Computed values

| formula | symmetry | case | functional | remark | theoretical minimum direct band gap [eV] | observed |
|---|---|---|---|---|---|---|
| InGaN2 | P3m1 | -3% biaxial strain in the (11-20) plane | PBE0 | - | 1.954 | In0.5Ga0.5N (alloy, wurtzite, P63mc): band gap 1.75 eV (film, 295 K, optical absorption) |
| Ga2Al2Sb3P | P3m1 | under biaxial strain of +1.5% in the (0001) plane | TPSS | doubtful: the gap is so narrow that the bands may be crossed or inverted | 0.026 | - |
| anti-Ruddlesden-Popper Ca4Sb2O | I4/mmm | +1.6% biaxial strain in the (001) plane | PBE+D3 | - | 1.210 | - |
| HfSnS3Se | P3m1 | - | LDA | - | 1.278 | - |
| Sr2Zn3O5 | Immm | at p = 4 GPa | PBE | - | 1.346 | - |
| In3AlGa2N6 | P31m | - | SCAN | - | 0.898 | - |
| ZrSn3S4Se4 | P3m1 | under biaxial strain of -1.2% in the (0001) plane | optB86b-vdW | doubtful: the gap is so narrow that the bands may be crossed or inverted | 0.868 | - |
| HfSiO4 | I-4m2 | under biaxial strain of +0.75% in the (001) plane | GW (G₀W₀@PBE) | - | 6.279 | - |